hybrid DFT (HSE06) gives Na2ZnO2 (space group P21/c) a calculated energy band gap of 2.94 eV.

PW91 gives KBiTe2 (space group R-3m) a V/N of 37.8 Å³/atom.

DFT (PBE) gives MgPb intermetallic (space group P4/mmm, tetragonal) (+2.4% biaxial strain in the (001) plane) (remark: without LO-TO splitting) a maximum zone-center phonon frequency (no LO-TO splitting) of 141 cm-1.

vdW-DF-cx gives FeB-type TiSi (space group Pnma) a calculated energy band gap of 0.00 eV. Experiment gives it a band gap of 0 eV (metallic, no gap).

rev-vdW-DF2 predicts that copper bismuth sulfide (CuBiS₃) (space group R3c, rhombohedral) (at 6 GPa) (remark: doubtful) has a DOS near EF (about ±0.2 eV) of 0.491 states/eV per atom.

DFT (LDA) gives lithium gold tantalum bromide (LiAuTaBr₆) (space group R3, rhombohedral) a calculated energy band gap of 0.00 eV.

PBE+D3(BJ) predicts that rhombohedral antimony selenide (remark: without LO-TO splitting) has a maximum zone-center phonon frequency (no LO-TO splitting) of 207 cm-1. In the lab, Sb2Se3 (Pnma) shows a highest zone-centre phonon of 213 cm⁻¹ (at 300 K, by Raman spectroscopy, on a single crystal).

PBE+D3 predicts that PbSi₃C₄ (space group Amm2, orthorhombic) has a calculated energy band gap of 0.65 eV.

PET-OMat-S+D3(BJ) (machine-learned potential) predicts that WS2 (space group P63/mmc) (+1.2% biaxial strain in the (0001) plane) has a lowest Γ-point phonon frequency excluding acoustic modes (imaginary reported as negative) of 22.75 cm-1.

DFT (PBE) gives zirconium tungsten nitride (ZrWN₂) (space group P-6m2, hexagonal) (+3% uniaxial strain along [0001]) a V/N of 11.2 Å³/atom.

DFT (PBE) gives NaCsHI (space group P4mm, tetragonal) a lowest Γ-point phonon frequency excluding acoustic modes (imaginary reported as negative) of 29.30 cm-1, an ε∞ (isotropic average) of 2.825, a n∞ (orientational average) of 1.681 and a ne − no of -0.047.

GW (G0W0@PBEsol) predicts that scandium aluminum nitride (ScAlN₂) (space group P3m1, trigonal) has a calculated lowest direct bandgap of 4.493 eV.